C34H18O2 (C2): theory against experiment

### Volume
| source | value | notes |
|---|---|---|
| measured | 10.39 Å³/atom | 296 K, diffraction |
| r²SCAN+rVV10 | 9.8 Å³/atom | calculated |